According to r2SCAN+rVV10, 1T-SSeTi has an incompressibility of 39 GPa.
At the DFT-r2SCAN level, GeLuPd (Imm2) shows an incompressibility of 120 GPa.
According to r2SCAN+rVV10, Mg3CdTe4 (P-43m) has an incompressibility of 40 GPa.
According to r2SCAN+rVV10, GaLa3N (Pm-3m) has an incompressibility of 72 GPa.
According to r2SCAN+rVV10, C6H2N2S2 (P-1) has an incompressibility of 15 GPa.
According to DFT-r2SCAN, O2SrZn (R-3m) has an incompressibility of 65 GPa.
At the r2SCAN+rVV10 level, β′-As2Te3 shows an incompressibility of 25 GPa. Experiment gives As2Te3 (C2/m) a bulk modulus of 24 GPa (powder, high-pressure X-ray diffraction).
According to DFT-r2SCAN, CaS2 (I4/mcm) has an incompressibility of 60 GPa.
According to r2SCAN+rVV10, C8H2O3Br2 (P-1) has an incompressibility of 13 GPa.
At the r2SCAN+rVV10 level, Y4GeTe4 (C2/m) shows an incompressibility of 45 GPa.
At the r2SCAN+rVV10 level, Sr2AuAs2 (C2/m) shows an incompressibility of 55 GPa.
According to DFT-r2SCAN, CrN3Sr2 (P-1) has an incompressibility of 97 GPa.